Computed values

BaSr3VO6 [R-3c, rhombohedral] | PBE+U | mean atomic volume 15.7 Å^3/atom
α-Si3N4, +1.6% biaxial strain in the (0001) plane | LDA | orientationally averaged effective hole mass (harmonic average) 1.287 m_e | strain energy 7.835 meV/atom | average in-plane stress (tensile positive) 7.639 GPa
NbTi3O8 [P2/m, monoclinic] | PBE (remark: doubtful) | N(E) within ~0.4 eV of E_F 0.320 states/eV per atom
LiRu6P4 [P-6m2] | SevenNet-0 (machine-learned potential) (remark: doubtful: it relaxed to a cell whose proportions differ from the given one's by over 8%) | lowest optical-branch frequency at the BZ center (negative for an imaginary mode) 42.87 cm⁻¹
AuCuSn2 [P-6m2, hexagonal], +1.6% biaxial strain in the (0001) plane | PBE | calculated E_g 0.00 eV
ScLuO3 [R-3c, rhombohedral] | PBEsol | crystal density 6.735 g cm⁻³ | mean nearest-neighbour distance 2.011 Å | a-axis length 5.631 Å | c-axis length 14.44 Å | average distance from the Sc site to its 3 nearest neighbors 1.965 Å
zinc-blende GaAs [F-43m], +3% biaxial strain in the (001) plane | bond-order (force field) | mean atomic volume 23.4 Å^3/atom [experiment: unstrained GaAs (F-43m): volume 22.59 Å³/atom (diffraction)]
BPS4 [I222, orthorhombic] | HSE06@PBE | calculated direct band gap 3.233 eV [experiment: BPS4 (alloy, Ibam): band gap 3.3 eV (UV-vis-NIR spectroscopy)]
BiSbTe3 [R3m, rhombohedral] | GW (G0W0 from PBE) | calculated E_g 0.27 eV
SiC [R3m, rhombohedral] | PBE | N(E) within ~0.2 eV of E_F 0.168 states/eV per atom
Ni2NbAsO7 [Cm] | r2SCAN | largest atomic spin magnetic moment 1.700 μB
TaW2Mo2 [C2/m, monoclinic] | PBEsol | mean atomic volume 15.9 Å^3/atom
ordered Cd0.5Zn0.5PtF6 [P-1, triclinic] | PBEsol0 | calculated E_g 4.88 eV
ordered Mg0.5Cd0.5Ga2O4 [F-43m, cubic], +2% biaxial strain in the (001) plane, other dimensions held | GFN1-xTB (tight binding) | strain energy 5.401 meV/atom | average in-plane stress (tensile positive) 3.558 GPa
K3TeF [Pm-3m, cubic] | GW (G0W0 from LDA) | calculated direct band gap 3.990 eV
LaP5 [P21/m, monoclinic], +1.5% biaxial strain in the (001) plane | PBEsol (remark: doubtful: this method may have relaxed the cell to another structure than the given one) | mean atomic volume 20.2 Å^3/atom